Calculated properties

According to HLE17, CaSbO3 [R-3, #148] has an effective mass of electrons of 0.50 m_0.
According to PET-MAD-S 1.6 (machine-learned potential), LaSO [Cmce, #64] (+1.2% shear strain between [100] and [001]) has an E(ε) − E(0) of 0.257 meV per atom and a shearing stress (τ) of 0.335 GPa.
According to DFT-PBEsol, Sr2CaNbO6 [C2/m, #12] has an atomic volume of 14 Å^3/atom.
According to MACE-MPA-0 (machine-learned potential), Yb4Bi2O [I4/mmm] has a bulk modulus K of 62 GPa.
At the DFT-r2SCAN level, NiMoF6 [R-3, #148] shows a hole effective mass (harmonic mean over directions) of 4.928 m_0 and a largest on-site spin moment of 1.732 μ_B.
According to DFT-PBEsol, TaWIr3Co3 [Amm2, #38] (at 10 GPa) has a density of states within about 0.2 eV of the Fermi energy of 0.661 states/eV per atom and a largest on-site spin moment of 0.000 μ_B.
According to DFT-PBEsol, In2AlP2As [Cm, #8] has an enthalpy of formation of -0.3 eV per atom.
At the LDA+SOC level, Be2GeSiAs4 [I-4] shows a calculated band-gap energy of 0.5 eV.
According to MACE-MPA-0 (machine-learned potential), Lu4BiSbS4 [P4/mmm, #123] (remark: doubtful: it relaxed to a cell whose proportions differ from the given one's by over 8%; without LO-TO splitting) has an ω_max(Γ) of 298 1/cm.
According to DD-r2SCANH, Cs2AuRhF6 [Fm-3m, #225] (on the lattice of Cs2AgRhF6) has a calculated minimum direct band gap of 3.921 eV and a median photon energy of the optical transitions of 11.21 eV.
According to SevenNet-0 (machine-learned potential), scandium antimonide [P6_3/mmc, #194] (started as NiAs type) has a bulk modulus K of 56 GPa. In experiments on ScSb (Fm-3m), the bulk modulus is 58 GPa (powder, synchrotron X-ray diffraction under pressure).
According to optB88-vdW, Pd4Co4Si3Ge [I4mm, #107] (remark: doubtful: it includes the strain energy of another functional's geometry) has an enthalpy of formation of -0.4 eV per atom.
At the DFT (LDA) level, Co2PdPtFe8 [C2/m, #12] shows a net magnetic moment μ of 2.0 μ_B/atom.
According to DFT-PBEsol, hexagonal potassium bismuthide [P6_3/mmc, #194] (at 2 GPa) (remark: without LO-TO splitting) has an ω_max(Γ) of 150 1/cm.
According to SOGGA11, In3GaP3Sb [Amm2] has an enthalpy of formation of -0.1 eV per atom.
According to DFT-PBEsol, SrAg2GeS3Se [P2_1, #4] has an enthalpy of formation of -0.7 eV per atom.
At the revTPSS level, TaNbC2 [C2/m] shows a density of states within about 0.2 eV of the Fermi energy of 0.434 states/eV per atom.
According to DFT-HSE06, Zr2SiC [P6_3/mmc, #194] has a calculated band-gap energy of 0.0 eV.
At the rev-vdW-DF2 level, Pb4SnS3Te2 [R3m] shows an enthalpy of formation of -0.5 eV per atom.
According to rev-vdW-DF2, titanium diselenide [P6_3mc, #186] has an atomic volume of 22 Å^3/atom. Experimentally, TiSe2 (P-3m1) has a volume of 21.60 Å³/atom (diffraction).
According to DFT-PBEsol, CsCuAs [C2/m, #12] (-0.5% biaxial strain in the (100) plane) has an atomic volume of 30 Å^3/atom.
At the DD-PBE0 level, CaBiSe2Br [C2/m, #12] (+1.5% biaxial strain in the (001) plane) shows a calculated minimum direct band gap of 2.478 eV.
At the rev-vdW-DF2 level, Cr2NiAu [P4/mmm] shows a net magnetic moment μ of 0.0 μ_B/atom.
At the HSE06@PBE level, scheelite-type BaWO4 [I41/a] (-0.75% biaxial strain in the (001) plane) shows a calculated band-gap energy of 6.5 eV.